DFT results

[DFT (r2SCAN)] K3GaO3 [C2/m]: ΔH_f = -1.78 eV per atom
[DFT (r2SCAN)] MnB4 [Pnnm], no spin: ΔH_f = -0.21 eV per atom
[DFT (r2SCAN)] La3NbO7 [Cmcm]: ΔH_f = -3.58 eV per atom
[DFT (r2SCAN)] Zr3TaN4 [Pm-3m]: ΔH_f = -1.69 eV per atom
[DFT (r2SCAN)] BaZnBe2O4 [P-62c]: ΔH_f = -2.58 eV per atom
[DFT (r2SCAN)] Ti4N [P2/m]: ΔH_f = -0.85 eV per atom
[r2SCAN+rVV10] Sr4As3 [Pbam]: ΔH_f = -1.37 eV per atom
[r2SCAN+rVV10] Hf3C2 [C2/m]: ΔH_f = -0.95 eV per atom
[DFT (r2SCAN)] Gd3HgC [Pm-3m]: ΔH_f = -0.42 eV per atom
[r2SCANh] Pb2TiO4 [Pnma]: ΔH_f = -2.06 eV per atom
[DFT (r2SCAN)] NdCr2B6 [Immm]: ΔH_f = -0.52 eV per atom
[DFT (r2SCAN)] LaPt3Al2 [P6/mmm]: ΔH_f = -1.19 eV per atom
[DFT (r2SCAN)] TlSc4Se3 [P63/mmc]: ΔH_f = -1.44 eV per atom
[r2SCAN+rVV10] Ca6Tl5 [Immm]: ΔH_f = -0.48 eV per atom
[DFT (r2SCAN)] ZnV3O8 [Iba2]: ΔH_f = -2.41 eV per atom
[DFT (r2SCAN)] Y7RhZr8N16 [P-1]: ΔH_f = -1.83 eV per atom
[DFT (r2SCAN)] SrTa2O3(PO4)2 [R-3m]: ΔH_f = -2.92 eV per atom
[DFT (r2SCAN)] alpha-Mn2SiO4: ΔH_f = -2.42 eV per atom; vs experiment: formation enthalpy = -1730.5 kJ/mol (298 K)
[DFT (r2SCAN)] SrLaMgTaO6 [Pc]: ΔH_f = -3.42 eV per atom
[DFT (r2SCAN)] Ho2Ir2Si [C2/c]: ΔH_f = -1.08 eV per atom
[r2SCAN+rVV10] ordered HgTe0.8S0.2 [I-4]: ΔH_f = -0.16 eV per atom
[DFT (r2SCAN)] Sc2Ni2Ge3 [Cmcm]: ΔH_f = -0.72 eV per atom
[r2SCAN+rVV10] K4Hf5O12 [P-3m1]: ΔH_f = -3.29 eV per atom
[r2SCAN+U+rVV10] Ni2SiO4 [Pnma]: ΔH_f = -2.04 eV per atom; vs experiment: formation enthalpy = -1397 kJ/mol (olivine, 298.15 K, combined solution calorimetry and phase equilibria)
[DFT (r2SCAN)] MnIrAl2 [P4/mmm]: ΔH_f = -0.65 eV per atom
[DFT (r2SCAN)] KYSiS4 [P21]: ΔH_f = -1.65 eV per atom
[DFT (r2SCAN)] TlMo6Se8 [R-3]: ΔH_f = -0.61 eV per atom
[DFT (r2SCAN)] NiAl7Ru8O32 [P-1]: ΔH_f = -1.86 eV per atom
[DFT (r2SCAN)] Zr6PtSb2 [P-62m]: ΔH_f = -0.82 eV per atom
[HSE06+D3] CuCdGaS3 [Cm]: ΔH_f = -0.70 eV per atom
[DFT (r2SCAN)] RbNaSmNbO5 [P4/nmm]: ΔH_f = -2.92 eV per atom
[r2SCAN+rVV10] Y6WO12 [R-3]: ΔH_f = -3.68 eV per atom; vs experiment: formation enthalpy = -6694 kJ/mol